Simulation summary

| crystal | symmetry | system | theory | result | measured |
|---|---|---|---|---|---|
| TlCuS | P4/nmm | - | r2SCAN+rVV10 | bulk modulus 37 GPa | - |
| tetragonal TlBi2O4Br | P4/nbm | - | r2SCAN+rVV10 | formation energy -1.20 eV/atom | - |
| monoclinic GdOF | Pm | - | the learned potential PET-OMATPES, at its own relaxed structure and not DFT's | volume in a learned potential, at its own relaxed structure 21.55 Å³ per atom; formation energy in a learned potential, at its own relaxed structures -3.926 eV per atom; energy above rivals in a learned potential, at its own relaxed structures 197 meV per atom | GdOF (R-3m): formation enthalpy = -1201 kJ/mol, or -4.148 eV/atom (powder, 298 K, oxide melt drop solution calorimetry) |
| orthorhombic SnSe | Pnma | - | r2SCAN+rVV10 | computed band gap 0.87 eV | band gap = 0.9 eV (approximate) |
| LiSiON | P3m1 | - | r2SCAN meta-GGA | formation energy -1.91 eV/atom | - |
| rhombohedral Li2Zn(CO3)2 | R-3 | - | HSE06 hybrid DFT | computed band gap 5.75 eV | - |
| Tl2PdCl4 | P4/mmm | - | HSE06 hybrid DFT | computed band gap 1.86 eV | - |
| inverse perovskite Ba3SiO | - | - | r2SCAN meta-GGA | magnetic moment 0.00 μB/atom | - |
| monoclinic Ca7Zr3Sb2O18 | P21/c | - | r2SCAN meta-GGA | formation energy -3.11 eV/atom | - |
| tetragonal MgIn2Te4 | I-4 | - | G0W0 with spin-orbit coupling | computed band gap 2.10 eV | - |
| orthorhombic LaPrFe2O6 | Pmc21 | - | r2SCAN+U | volume 12.2 Å³/atom | - |
| trigonal Ga2SnTeSe2 | P3m1 | - | HSE06 hybrid DFT | computed least direct gap 1.12 eV | - |
| orthorhombic RbPd2F5 | Imma | - | r2SCAN meta-GGA | largest atomic moment 1.36 μB; magnetisation 0.00 T; lead of parallel spins over the best other order -16 meV per magnetic atom | - |
| orthorhombic RaSrHf2O6 | Cmmm | treated as non-magnetic | r2SCAN meta-GGA | formation energy -3.59 eV/atom | - |
| monoclinic BiHgAuS3 | Cc | - | HSE06 hybrid DFT | computed band gap 2.09 eV | - |
| monoclinic Ga2Te3 | Cc | - | r2SCAN meta-GGA | formation energy -0.40 eV/atom | Ga2Te3 (F-43m): formation enthalpy = -193 kJ/mol (298 K, calorimetry) |
| Ca3UO6 | R-3 | - | r2SCAN meta-GGA | density 4.95 g/cm³; energy above competing phases -44 meV/atom; cohesive energy 6.30 eV/atom | - |
| tetragonal Sc4CF6 | P42/nmc | - | r2SCAN meta-GGA | density 3.59 g/cm³; energy above competing phases 113 meV/atom; cohesive energy 5.81 eV/atom | - |
| tetragonal Lu2Pt2In | P4/mbm | - | r2SCAN meta-GGA | magnetic moment 0.00 μB/atom | - |
| monoclinic S2N2 | P21/c | - | rev-vdW-DF2 | formation energy 0.65 eV/atom | formation enthalpy = 460 kJ/mol for S4N4, or 0.596 eV/atom (monoclinic, 298 K) |
| monoclinic NaB2F7 | P21 | - | DFT (PBE) | density 1.78 g/cm³; energy above competing phases -3 meV/atom; cohesive energy 5.07 eV/atom | - |
| rhombohedral Na2GeB3 | R-3m | - | r2SCAN+rVV10 | density 2.80 g/cm³; energy above competing phases 50 meV/atom; cohesive energy 4.29 eV/atom | - |
| SrMnIrO6 | P312 | element: Li | r2SCAN+U | mean binding energy of Li in the voids 3.00 eV per atom; mean voltage on filling with Li 3.00 V; swelling on filling with Li 5.3 %; energy above rivals once filled with Li 53 meV per atom; mean voltage of filling it with Li 3.00 V | - |
| tetragonal LiN | P4/mmm | - | r2SCAN meta-GGA | volume 10.6 Å³/atom | - |